Simulation summary

## Tl2O, sheet
PBE results
calculated E_gap: 1.05 eV

## ordered TiSe₀.₂₅S₁.₇₅, 2D slab, ε = +1.5% along the shortest lattice translation, zero transverse strain
PBE results
remark: doubtful: the gap is so narrow that the bands may be crossed or inverted
calculated E_gap: 0.04 eV

## PdPtSe₂S₂, 2D slab, ε = +2.25% along the shortest lattice translation, zero transverse strain
SCAN results
calculated E_gap: 1.33 eV

## MoWN2 (P-3m1), -1.2% uniaxial strain along [0001]
PW91 results
calculated E_gap: 0.00 eV

## MgSnO2 (P21/m), +1.2% shear strain between [001] and [010]
PBE+D3(BJ) results
calculated E_gap: 1.68 eV

## ordered Zn₀.₅Cd₀.₅SiO₃ (Cm, #8), biaxial ε∥ = +1.5%, (010) plane
PBE+D3 results
calculated E_gap: 1.17 eV

## cadmium tin selenide Cd₆SnSe₇ (I4/mmm, #139)
r2SCAN+SOC results
calculated E_gap: 0.00 eV

## gallium arsenide GaAs, biaxial ε∥ = -0.75%, (001) plane
RPBE results
remark: doubtful: the gap is so narrow that the bands may be crossed or inverted
calculated E_gap: 0.08 eV
lab value: unstrained GaAs (sphalerite, F-43m): band gap = 1.42 eV (298 K)

## Ba2YGaS5 (Cmc21), -1% biaxial strain in the (010) plane
HSE06 results
calculated E_gap: 2.80 eV

## ordered W₀.₅Mo₀.₅S₂, 2D slab, uniaxial strain of +1% in the sheet plane, transverse to the shortest primitive vector
GFN1-xTB (tight binding) results
calculated E_gap: 1.61 eV

## Co-Ni-Pt compound Co₂NiPt₃ (P3̄m1, #164)
LDA (VWN) results
calculated E_gap: 0.00 eV

## tantalum sulfide Ta₃S₄ (P6₃/m, #176)
revPBE results
calculated E_gap: 0.00 eV

## ordered Cd₀.₅Zn₀.₅Se (P3m1, #156), in the unit cell of CdZnS₂
HSE06@PBE results
calculated E_gap: 1.89 eV
lab value: unstrained Cd0.5Zn0.5Se (alloy, F-43m): band gap = 2.1 eV (experimental value quoted from Adachi's 2009 compilation)

## ordered Sn₀.₂₅Ge₀.₅Si₀.₂₅O₂ (Cmmm, #65), uniaxially strained by -1.5% along [100]
PBEsol results
calculated E_gap: 1.85 eV

## beta-Si3N4 (P63/m)
r2SCANh results
calculated E_gap: 5.78 eV
lab value: Si3N4 (amorphous): band gap = 5.0 eV (stoichiometric)

## α-quartz SiO2 (P3121), -1.5% biaxial strain in the (0001) plane
GW (G0W0@PBEsol) results
calculated E_gap: 8.66 eV
lab value: unstrained SiO2 (quartz, P3121): band gap = 9.0 eV (approximate)